When wolframite-type MgWO4 [P2/c] is calculated with DFT (PBEsol), the atomic volume is 11.0 A^3/atom. Experimentally, it has a volume of 10.98 Å³/atom (diffraction).
When the Sb$_\text{Si}$ defect in monoclinic Ti$_{2}$SiGe [C2/m, #12] (1 in 7) is calculated with DFT (PBEsol), the density of states within about 0.4 eV of the Fermi energy is 0.658 states/eV per atom.
When rutile chromium dioxide is calculated with DFT (PBE), the formation energy is -1.92 eV per atom. In experiments on CrO2 (P42/mnm), the formation enthalpy is -598 kJ/mol (298 K).
When the (001) surface of AgCu2Sn [Cmcm] (8.8 Å film) is calculated with BLYP, the density of states within about 0.2 eV of the Fermi energy is 0.284 states/eV per atom.
We ran PET-OMAD-S (machine-learned potential) on tetragonal Ga$_{2}$AlAs$_{2}$Sb(100) surface [I$\bar{4}$m2, #119] (6.3 Å film) and found that its surface energy σ is 0.64 J m⁻².
When the (10-10) surface of 4H-SiC [P63mc] (10.7 Å film, hydrogen-capped) is calculated with DFT (PBEsol), the E$_{surf}$ with the bulk solid and H$_{2}$ molecules as reference states is -0.005 J m⁻².
When SnGe2Si3N8 [Pm] is calculated with r2SCAN meta-GGA, the crystallographic density D$_{x}$ is 4.557 g/cm3, the mean nearest-neighbour distance is 1.772 Å, the lattice parameter a is 7.870 Å, the b lattice parameter is 3.047 Å, the unit-cell parameter c is 7.976 Å and the angle β between the conventional lattice vectors a and c is 118.7 deg.
We ran DFT (PBE) on the neutral Cu$_\text{Se}$ defect in chalcopyrite copper gallium diselenide [I$\bar{4}$2d, #122] (32-atom cell) (remark: doubtful: the moment doesn't fit the electron count, so bands are partly filled on this k-mesh) and found that its net spin magnetic moment per cell is 0.690 Bohr magnetons and its maximum local spin moment is 0.076 Bohr magnetons.